DFT results

Calculations on ordered Sn0.5Ge0.1Si0.4 (Imm2) (-3% biaxial strain in the (001) plane, other dimensions held) with HSE06@PBE yield a calculated E_g (direct) of 1.318 eV.
With RPBE, we obtain for NiS (Fm-3m) a near-Fermi-level density of states (DOS, window half-width ≈ 0.2 eV) of 0.716 states/eV per atom and a mean carrier speed at the Fermi energy of 6.451 10⁵ m/s.
With PET-MAD-S 1.6 (machine-learned potential), we obtain for lithium lanthanum antimonide (LiLaSb2) (P4/nmm) (-0.75% biaxial strain in the (001) plane) an E(ε) − E(0) of 0.994 meV per atom and a ⟨σ_∥⟩ (tension positive) of -0.800 GPa.
Calculations on lanthanum nickel phosphide (LaNi2P2) (I4/mmm) with PET-MAD-S 1.6 (machine-learned potential) (remark: doubtful: it relaxed to a cell whose proportions differ from the given one's by over 8%) yield an atomic volume of 15.8 Å3/atom. In the lab, LaNi2P2 (I4/mmm) shows a volume of 15.47 Å³/atom (diffraction).
Calculations on SnSi3C2Ge2 (Pm) (+0.8% biaxial strain in the (010) plane) with DFT-PBEsol yield a calculated band gap of 0.00 eV.
With DFT-PBEsol, we obtain for CaZnSeTe (R3m) a calculated E_g (direct) of 1.243 eV.
Calculations on a sheet of LaYGeI2 (-0.75% biaxial strain in its plane) with LDA (VWN) (remark: doubtful: the gap is so narrow that the bands may be inverted) yield a m_h* (harmonic average over directions) of 0.485 m0.
With DFT-PBE, we obtain for TaGe (F-43m) (remark: without LO-TO splitting) a highest optical phonon frequency at Γ of 234 cm^-1.